Calculated properties

Compound  Symmetry  Method  Bulk modulus [GPa]  experimental value
CuMoO$_{2}$  R$\bar{3}$m  r2SCAN+U  142  -
Th$_{3}$Ga$_{2}$P$_{2}$  R$\bar{3}$m  r2SCAN  107  -
MnAlSiPS$_{3}$  P3m1  r2SCAN+rVV10  45  -
Tb4CoCd  F-43m  r2SCAN  60  -
BaCaZr2O6  R3  r2SCAN  149  -
rock salt chromium(III) nitride  -  r2SCAN  267  bulk modulus 257 GPa (powder, 300 K, synchrotron X-ray diffraction in a large-volume press)
Mg$_{4}$Hf$_{3}$V$_{2}$N$_{9}$  C2/m  r2SCAN  205  -
cubic cesium hexabromostannate(IV)  -  r2SCAN+rVV10  15  bulk modulus 11 GPa (powder, synchrotron X-ray diffraction to 20 GPa)
PbMnO(BO$_{3}$)  Pnma  r2SCAN+U+rVV10  79  -
SmYMn$_{2}$AlGe$_{2}$Si  Amm2  r2SCAN  86  -
half-Heusler ScPdBi  F$\bar{4}$3m  r2SCAN  97  -
ordered Mg$_{0.5}$Hg$_{0.25}$Zn$_{0.25}$Te  I$\bar{4}$  r2SCAN+rVV10  43  -
Cs$_{8}$AuTl$_{3}$In$_{5}$Ga$_{3}$  R3c  r2SCAN+rVV10  14  -
Bi$_{2}$B$_{9}$S$_{9}$  P$\bar{3}$m1  r2SCAN+rVV10  44  -
HoCr$_{2}$O$_{5}$  P$\bar{1}$  r2SCAN+U  165  -
CrRu$_{4}$  R$\bar{3}$m  r2SCAN  264  -